First-principles data

HSE06 run on CsYHgO3 (Cmcm) finished: calculated smallest direct band-gap energy E_g,dir = 3.88 eV
r2SCAN+rVV10 run on NiIBr (P63mc, No. 186) finished: calculated smallest direct band-gap energy E_g,dir = 1.48 eV
HSE06 run on MnKO4 (I41/a, No. 88) finished: calculated smallest direct band-gap energy E_g,dir = 3.24 eV
r2SCAN+rVV10 run on NiMgS2 (R-3m, No. 166) finished: calculated smallest direct band-gap energy E_g,dir = 1.54 eV
HSE06 run on ZrNI (R-3m, No. 166) finished: calculated smallest direct band-gap energy E_g,dir = 2.73 eV
r2SCAN+rVV10 run on CuLi2BN2 (C2/m, No. 12) finished: calculated smallest direct band-gap energy E_g,dir = 2.18 eV
HSEsol run on ZnCdPN3 (Cc, No. 9) finished: calculated smallest direct band-gap energy E_g,dir = 3.96 eV, ρ = 6.18 g/cm3, energy above the lowest-energy combination of other phases = 42 meV per atom
r²SCAN run on perovskite FeYO3 finished: calculated smallest direct band-gap energy E_g,dir = 1.66 eV [experimental value: band gap = 2.58 eV]
r²SCAN run on ellisite (Tl3AsS3) finished: calculated smallest direct band-gap energy E_g,dir = 1.41 eV
r2SCAN+U run on MnCaSr3O5 (C2/m, No. 12) finished: calculated smallest direct band-gap energy E_g,dir = 2.98 eV
HSE06 run on Ti2BaN2Se2 (Immm, No. 71) finished: calculated smallest direct band-gap energy E_g,dir = 0.78 eV, ρ = 5.43 g/cm3
HSEsol run on TaK7As4 (Pmn21, No. 31) finished: calculated smallest direct band-gap energy E_g,dir = 1.79 eV, calculated band gap with SOC = 1.78 eV, ρ = 3.29 g/cm3, energy above the lowest-energy combination of other phases = -32 meV per atom [experimental value: band gap = 1.8 eV]
HSE06 run on AgRbS (Pnma, No. 62) finished: calculated smallest direct band-gap energy E_g,dir = 3.21 eV
HSE06 run on scheelite-type BiLiF4 finished: calculated smallest direct band-gap energy E_g,dir = 6.54 eV, ρ = 6.16 g/cm3, energy above the lowest-energy combination of other phases = -13 meV per atom
HSEsol run on AgBr2 (C2/m, No. 12) finished: calculated smallest direct band-gap energy E_g,dir = 2.19 eV, ρ = 4.43 g/cm3, energy above the lowest-energy combination of other phases = 19 meV per atom
HSE06 run on BiRhSe (P213) finished: calculated smallest direct band-gap energy E_g,dir = 1.03 eV
r2SCAN+U run on WVCr2O8 (Immm, No. 71) finished: calculated smallest direct band-gap energy E_g,dir = 0.44 eV
HSEsol run on Ag4BaTe3 (P4/mmm, No. 123) finished: calculated smallest direct band-gap energy E_g,dir = 0.98 eV, ρ = 7.40 g/cm3, energy above the lowest-energy combination of other phases = 38 meV per atom
HSE06 run on LuYbO3 (R3c, No. 161) finished: calculated smallest direct band-gap energy E_g,dir = 4.96 eV
r²SCAN run on AlTlF4 (C2/c, No. 15) finished: calculated smallest direct band-gap energy E_g,dir = 4.96 eV
r²SCAN run on AgCuS (Cmc21) finished: calculated smallest direct band-gap energy E_g,dir = 0.39 eV [experimental value: band gap = 0.9 eV (room-temperature orthorhombic (beta), optical diffuse reflectance)]
HSE06+D3 run on YOF (R-3m), no spin finished: calculated smallest direct band-gap energy E_g,dir = 6.67 eV, ρ = 5.23 g/cm3 [experimental value: YOF (rhombohedral, R-3m): density = 5.23 g/cm³ (powder, X-ray density, X-ray diffraction)]
HSE06 run on SnLiCl3 (P63, No. 173) finished: calculated smallest direct band-gap energy E_g,dir = 4.46 eV
r2SCAN0 run on NaAlF4 (Cmcm) finished: calculated smallest direct band-gap energy E_g,dir = 10.56 eV, ρ = 3.01 g/cm3, energy above the lowest-energy combination of other phases = 1 meV per atom
r2SCAN+rVV10 run on vacancy-ordered double perovskite PtK2I6 (Fm-3m, No. 225) finished: calculated smallest direct band-gap energy E_g,dir = 0.42 eV [experimental value: PtK2I6 (P4/mnc): optical gap = 1.36 eV (powder)]
HSE06 run on MnMgSrN2 (P-3m1, No. 164) finished: calculated smallest direct band-gap energy E_g,dir = 1.34 eV
HSE06 run on TlBiSeBr2 (Pnma) finished: calculated smallest direct band-gap energy E_g,dir = 2.34 eV
r²SCAN run on CuRbF3 (I4/mcm, No. 140) finished: calculated smallest direct band-gap energy E_g,dir = 1.65 eV
HSE06 run on PdHgI3 (P-1, No. 2) finished: calculated smallest direct band-gap energy E_g,dir = 1.25 eV
r²SCAN run on layered perovskite MgRb2F4 finished: calculated smallest direct band-gap energy E_g,dir = 7.45 eV
HSE06 run on β-FeP4 (C2/c) finished: calculated smallest direct band-gap energy E_g,dir = 1.85 eV [experimental value: FeP4 (monoclinic, P21/c): band gap = 0.32 eV (300 K, thermal gap, twice the resistivity activation energy, resistivity vs temperature)]
HSE06 run on Ba2SiO3(CO3) (P21) finished: calculated smallest direct band-gap energy E_g,dir = 6.78 eV